PtPdGeSi(010) surface [Pmc2$_1$], 6.1 Å thick
functional: revPBE
remark: doubtful: it includes the strain energy of another functional's geometry
surface energy: 1.27 J m-2

IrBr$_3$ [C2/m], isolated sheet, 2L
functional: HSE06@PBE
CBM depth below vacuum: 3.59 eV

CrPS$_4$ [C2/m]
functional: HSE06
calculated electronic band gap: 2.04 eV
experimental value: optical gap = 1.4 eV (optical absorption edge)

Sc$_2$TaNbO$_8$ [P2]
functional: PBEsol0
calculated electronic band gap: 5.92 eV

Ni$_2$GeSi(010) surface [Pmc2$_1$], 17.2 Å thick
functional: RPBE
work function φ: 3.89 eV

SrSnP(100) surface [P4/nmm], 4.3 Å thick
functional: r2SCAN
work function φ: 3.43 eV

ZnSnAsP(010) surface [Cc], 4.1 Å thick
functional: r2SCAN
ionization potential (IP): 5.42 eV

orthorhombic GeS [Pnma], sheet, 3 layers
functional: r2SCAN
CBM depth below vacuum: 3.52 eV
experimental value: GeS (Pnma): electron affinity = 4.11 eV (photoemission ionisation energy minus band gap)

Ba2Pd4P2SbAs [I4mm]
functional: optB86b-vdW
remark: doubtful: it includes the strain energy of another functional's geometry
ΔE$_f$: -0.75 eV/atom

Sc$_6$CdIn [P$\bar{6}$m2], Zr atom occupying a Sc lattice site (site 2 of 2), sublattice concentration 1/18
functional: PET-OMAD-S (machine-learned potential)
energy of substitution: 0.18 eV

Al$_2$PSb(11$\bar{2}$0) surface [R3m], 16.6 Å thick
functional: PBE
calculated electronic band gap: 0.50 eV

MoVS$_4$ [Pmmn], isolated sheet, 2L
functional: LDA
electronic density of states near the Fermi level (within about 0.2 eV): 0.536 states/eV per atom

TiCoSi [P$\bar{6}$2m]
functional: SCAN
remark: doubtful: a missing or small moment may come from starting with too little spin, or none
electronic density of states near the Fermi level (within about 0.4 eV): 0.648 states/eV per atom

β-MoSi$_2$(0001) surface, 6.6 Å thick
functional: PW91
remark: doubtful: it includes the strain energy of another functional's geometry
surface energy: 1.99 J m-2

KMgAs [P4/nmm], neutral As-site vacancy, 24-site supercell, all Δμ = 0 relative to the elemental phases
functional: PET-OMat-S (machine-learned potential)
defect formation energy: 3.14 eV

trigonal K$_2$GeF$_6$
functional: PBEsol
V/N: 14.2 A^3/atom
experimental value: volume = 14.13 Å³/atom (diffraction)